Crystal & Space group & Case & Theory & Remark & Result & expt. \\
\hline
SrMg$_{6}$Al$_{2}$ & P4/mmm, #123 & (001) biaxial strain, ε = +1.5% & PBEsol & doubtful & N(E) within ~0.2 eV of E$_{F}$ 0.390 states/eV per atom; total energy per atom referenced to zero strain 1.915 meV per atom & - \\
tetrataenite (NiFe) & - & under +2.25% shear between [001] and [110] & LDA & - & N(E) within ~0.2 eV of E$_{F}$ 0.745 states/eV per atom; Fermi-surface average of v$_{F}$ 3.905 10⁵ m/s; spin polarization P close to the Fermi level -11.55 %; largest atomic spin magnetic moment 2.390 μ_B & unstrained NiFe (alloy, Fm-3m): ordered moment 2.6 μB (for Fe, neutron diffuse scattering) \\
CoGaAl & P4$_{2}$/mmc, #131 & uniaxial strain ∥ [001]: +2% & r2SCAN & - & N(E) within ~0.2 eV of E$_{F}$ 0.474 states/eV per atom; total energy per atom referenced to zero strain 5.208 meV per atom; uniaxial stress σ (positive in tension) 5.635 GPa & - \\
Pd$_{2}$Al & P6$_{3}$/mmc, #194 & - & PBEsol+SOC & - & N(E) within ~0.2 eV of E$_{F}$ 0.285 states/eV per atom & - \\
Hf$_{2}$VW$_{3}$ & P4/mmm, #123 & lattice fixed to that of Ta$_{2}$VW$_{3}$ & mBEEF & - & N(E) within ~0.2 eV of E$_{F}$ 1.277 states/eV per atom & - \\
TiZn$_{7}$ & Fm$\bar{3}$m, #225 & - & HSE06 & - & N(E) within ~0.2 eV of E$_{F}$ 0.290 states/eV per atom & - \\
ZrPdAg & I4mm, #107 & - & r2SCAN & - & N(E) within ~0.2 eV of E$_{F}$ 0.418 states/eV per atom; Fermi-surface average of v$_{F}$ 4.994 10⁵ m/s; arithmetic mean of the Voigt and Reuss shear moduli 51.12 GPa; E$_{Hill}$ 137.0 GPa; c$_{11}$ 179.9 GPa; c$_{12}$ 144.2 GPa & - \\
Zr$_{3}$Se$_{2}$ & I4/mmm, #139 & pressure: 4.5 GPa & sX-LDA & - & N(E) within ~0.2 eV of E$_{F}$ 0.328 states/eV per atom & - \\
Mg$_{2}$Co$_{2}$Ge & P4/mbm, #127 & - & r2SCAN & - & N(E) within ~0.2 eV of E$_{F}$ 0.419 states/eV per atom; spin polarization P close to the Fermi level 34.10 %; largest atomic spin magnetic moment 0.574 μ_B & - \\
PtRhNiAl$_{3}$ & P4mm, #99 & uniaxial strain ∥ [110]: +2.4% & HSE06 & - & N(E) within ~0.2 eV of E$_{F}$ 0.268 states/eV per atom; total energy per atom referenced to zero strain 4.877 meV per atom; uniaxial stress σ (positive in tension) 4.367 GPa & - \\
Hf2Pt6B & Fm-3m & - & r2SCAN & - & N(E) within ~0.2 eV of E$_{F}$ 0.912 states/eV per atom & - \\
Ti$_{2}$IrSi$_{2}$ & P4/mbm, #127 & - & LDA & - & N(E) within ~0.2 eV of E$_{F}$ 0.523 states/eV per atom & - \\
Ta$_{2}$MoGe$_{2}$Si$_{4}$ & C222, #21 & - & mBEEF & - & N(E) within ~0.2 eV of E$_{F}$ 0.230 states/eV per atom & - \\
FeTe & P63/mmc & - & AM05 & - & N(E) within ~0.2 eV of E$_{F}$ 0.846 states/eV per atom; Fermi-surface average of v$_{F}$ 3.465 10⁵ m/s; spin polarization P close to the Fermi level -5.53 %; largest atomic spin magnetic moment 1.441 μ_B & FeTe (P4/nmm): ordered moment 2 μB (for Fe, approximate, slightly off-stoichiometric) \\
TiNi$_{2}$Al & P4/mmm, #123 & - & HSEsol & - & N(E) within ~0.2 eV of E$_{F}$ 0.497 states/eV per atom; Fermi-surface average of v$_{F}$ 4.324 10⁵ m/s & - \\
Zr$_{2}$IrNiGe$_{4}$ & Pm, #6 & - & MS2 & - & N(E) within ~0.2 eV of E$_{F}$ 0.341 states/eV per atom & - \\